Compound  Space group  Case  Functional  Remark  Result  expt.
2H-tungsten disulfide  P63/mmc, No. 194  -  DFT-LDA  -  atomic volume 17.2 A^3/atom  volume = 17.68 Å³/atom (diffraction)
Ce3GaO  Pm-3m, No. 221  -  HSE  doubtful  atomic volume 24.0 A^3/atom  -
In3Ga3P4Sb2  P3m1  -  GGA-PBEsol  -  bulk modulus B 61 GPa  -
ordered Ba0.5Sr0.5HfO3  R3, No. 146  +2.25% shear deformation between [0001] and [11-20]  HSE06+BSE  -  RI at 589 nm (incl. excitons) 2.029  -
ordered PbSe0.5S0.25Te0.25  Cm, No. 8  -  GGA-PBEsol  doubtful  reciprocal of the direction-averaged inverse hole effective mass 0.107 mₑ  -
HfSSe  P3m1, No. 156  (0001) plane strained biaxially by -3%  rev-vdW-DF2  -  atomic volume 22.4 A^3/atom  -
Cd2YSbO6  R3  on the lattice of Cd2YBiO6  GW (G0W0 from r2SCAN)  -  calculated direct band gap 3.208 eV  -
Sc4Au3In  R-3m, No. 166  (10-10) plane strained biaxially by +1%  PET-OMat-S (machine-learned potential)  -  atomic volume 20.7 A^3/atom  -
Y2PtAg  Amm2  -  HSEsol  -  atomic volume 22.7 A^3/atom  -
1T-palladium diselenide  P-3m1, No. 164  under 4 GPa  vdW-DF-C09  -  atomic volume 19.1 A^3/atom  PdSe2 (Pbca) at ambient pressure: volume = 21.20 Å³/atom (diffraction)
Sc2TiAlN  P4/mmm  -  HSE  -  DOS within ~0.2 eV of EF 0.533 states/eV per atom  -
V5W4  P-3m1, No. 164  -  HISS  -  atomic volume 14.1 A^3/atom  -
AlBN2  P-4m2  +0.75% biaxial strain in the (110) plane  DFT-LDA  -  E_strained − E_unstrained 1.314 meV/atom; ⟨σ∥⟩ (tension positive) 3.510 GPa  -
calcium metaniobate  C2/m, No. 12  -  G0W0+BSE  -  binding energy of the lowest Q = 0 exciton 0.964 eV; lowest bright exciton energy 4.927 eV; RI at 589 nm (incl. excitons) 2.081  CaNb2O6 (fersmite, Pbcn): refractive index = 2.08 (at 589 nm, middle principal value, natural mineral, about 6 wt% rare-earth oxides and 2 wt% TiO2)
B5N3PAs  Imm2  +4.5% biaxial strain in the (100) plane  HSE  -  calculated direct band gap 1.008 eV  -
Ga2Al2P3Bi  P3m1  -  GFN1-xTB (tight binding)  -  bulk modulus B 56 GPa  -
Mg2PtAg  Pmmm  -  HSE  doubtful: it includes the strain energy of another functional's geometry  enthalpy of formation -0.60 eV/atom  -
MgSc3Ag2  P4/mmm, No. 123  -  r²SCAN  -  DOS within ~0.2 eV of EF 0.816 states/eV per atom  -
Rb2KTeH  P4/mmm, No. 123  uniaxial strain ∥ [100]: +3%, transverse dimensions constant  PBEsol+D3  -  calculated direct band gap 2.392 eV  -
ScAgSSe  R3m, No. 160  -  DFT-LDA  -  enthalpy of formation -1.21 eV/atom  -
BaOs2O6  P-31m  -  optB86b-vdW  -  enthalpy of formation -1.62 eV/atom  -
antiperovskite Ni3MgC  -  -  HSE  -  calculated VBM–CBM gap 0.00 eV  band gap = 0 eV (perovskite, a metal, no gap)
L12 FePt3  Pm-3m, No. 221  +3% uniaxial deformation along [110]  HSE  not the ground state  net spin moment 1.32 μB per atom  unstrained FePt3 (disordered fcc, Fm-3m): saturation moment per atom = 1 μB (disordered by cold working, low temperature)
Bi4As2S3  P-3m1, No. 164  -  HSE06+D3  -  lattice constant a 4.088 angstrom; cell parameter along the c axis 16.40 angstrom; theoretical density 7.570 g/cm3; average nearest-neighbor distance 2.802 angstrom  -
Ba2Ag2S2Se  C2/m, No. 12  -  DFT-LDA  -  enthalpy of formation -1.34 eV/atom  -
RbLa2TlSe4  P-6m2, No. 187  -  GGA-PBEsol  -  ε(0) 15.0  -
Au2Bi2O2SSe  P4mm, No. 99  -  r²SCAN  doubtful: it includes the strain energy of another functional's geometry  enthalpy of formation -0.59 eV/atom  -
ZrWS3Te  P3m1  -  rVV10  -  DOS within ~0.2 eV of EF 0.509 states/eV per atom; arithmetic mean of the Voigt and Reuss shear moduli 18.76 GPa; Hill-averaged Young's modulus 48.60 GPa; second-order elastic constant C11 101.4 GPa; second-order elastic constant C12 31.28 GPa; second-order elastic constant C13 16.81 GPa  -
NbWSSe3  P3m1  at 8 GPa  rVV10  -  atomic volume 19.1 A^3/atom  -
La2SeSPo  Cm, No. 8  -  optB86b-vdW  -  calculated VBM–CBM gap 1.60 eV  -
diplatinum silicide  I4/mmm, No. 139  -  rev-vdW-DF2  -  atomic volume 15.7 A^3/atom  volume = 15.49 Å³/atom (diffraction)
ZnCN2  R-3m  -  r²SCAN  -  atomic volume 10.6 A^3/atom  ZnCN2 (I-42d): volume = 13.16 Å³/atom (293 K, diffraction)